GGA-PBE gives orthorhombic GaAl₃PSbAs₂ (Amm2, orthorhombic) a lattice parameter a of 4.100 Å, a unit-cell parameter b of 8.216 Å and a unit cell dimension c of 11.58 Å. GGA-PBE predicts that the point defect Liᵢ× in monoclinic NaLiGa₈ (C2/m, monoclinic) (supercell size: 30 atoms, reference: pure elements) (remark: doubtful: it includes the strain energy of another functional's geometry) has a formation energy of -0.03 eV. r²SCAN predicts that hexagonal LiZn₃ (0001) (P6₃/mmc, hexagonal) (thickness t = 8.6 Å) has a DOS within ~0.2 eV of EF of 0.271 states/eV per atom. GGA-PBEsol gives monoclinic InGaP₂ (Cm, monoclinic) a harmonic mean of the directional hole effective masses of 0.180 m_e. HSE06@PBE predicts that zinc-blende ZnSe (110) (thickness t = 4.0 Å) has a calculated band-gap energy of 3.41 eV. As measured, ZnSe (F-43m) has a band gap of 2.7 eV (p-type). Stillinger-Weber (force field) gives tetragonal ZnCdTe₂ (P-4m2, tetragonal) a max. Γ phonon freq. (computed cell) of 261.6 1/cm and an alloy formation enthalpy from the F-43m parent compounds CdTe and ZnTe of 10.39 meV per atom. GGA-PBEsol predicts that the point defect Zn_Ga (site 2 of 3) in monoclinic Ga₃AlO₆ (Cm, monoclinic) (x_Zn = 11.1%) has a lattice parameter a of 12.29 Å, a unit-cell parameter b of 3.027 Å, a unit cell dimension c of 5.758 Å, a mean distance between the dopant and its 6 nearest neighbours of 2.073 Å and a volume change per atom of 0.729 %. HSE06@PBE gives the point defect Clᵢ× in rhombohedral CsICl₂ (R-3m, rhombohedral) (simulation box of 32 atoms) (remark: doubtful) a calculated largest eigenvalue gap in the neighborhood of the Fermi level of 1.341 eV. Stillinger-Weber (force field) predicts that orthorhombic Zn₃CdSSeTe₂ (Pmm2, orthorhombic) has a speed of sound (shear waves, polycrystal) of 2.368 km s⁻¹ and a Debye temperature from elastic constants of 265.9 K. r²SCAN predicts that hexagonal InMnO₃ (P6₃/mmc, hexagonal) (remark: not the ground state) has a DOS within ~0.4 eV of EF of 0.102 states/eV per atom, a spin polarization around the Fermi energy of 95.10 % and a maximum site-projected spin moment of 3.723 μ_B. In the lab, InMnO3 (hexagonal manganite, P63cm) shows an ordered moment of 3.25 μB (for Mn, 1.5 K, neutron powder diffraction). GGA-PBEsol gives Ag substituting for Pt in PdPtSi2 (P21/m) (12.5% Ag) a DOS within ~0.4 eV of EF of 0.271 states/eV per atom. PBE+D3(BJ) gives the point defect Sb_Se (site 2 of 4) in 4Hc-TaSe₂ (P6₃mc, hexagonal) (on 1 of 24 sublattice sites) a lattice parameter a of 3.431 Å, a unit cell dimension c of 24.62 Å, a mean distance between the dopant and its 3 nearest neighbours of 2.818 Å and a volume change per atom of -0.447 %. GGA-PBE predicts that a freestanding sheet of orthorhombic WMoS₄ (Pmmn, orthorhombic) (layer count 1) has a calculated lowest direct bandgap of 1.796 eV. Experiment gives bulk Mo0.5W0.5S2 (alloy, P63/mmc) a smallest direct gap of 1.86 eV (300 K, A exciton transition energy, exciton binding not added). GGA-PBE predicts that monoclinic Sc₂AlN₃ (C2/m, monoclinic) has a harmonic mean of the directional hole effective masses of 0.400 m_e. HSE06 predicts that tetragonal LiCuIn₂Te₄ (I-4, tetragonal) has a calculated band-gap energy of 1.56 eV. LDA predicts that a (001)-oriented slab of BaCl₂ (≈9 Å thick, Cl → Br substitution at the outermost Cl sites) has a CBM depth below vacuum of 2.12 eV.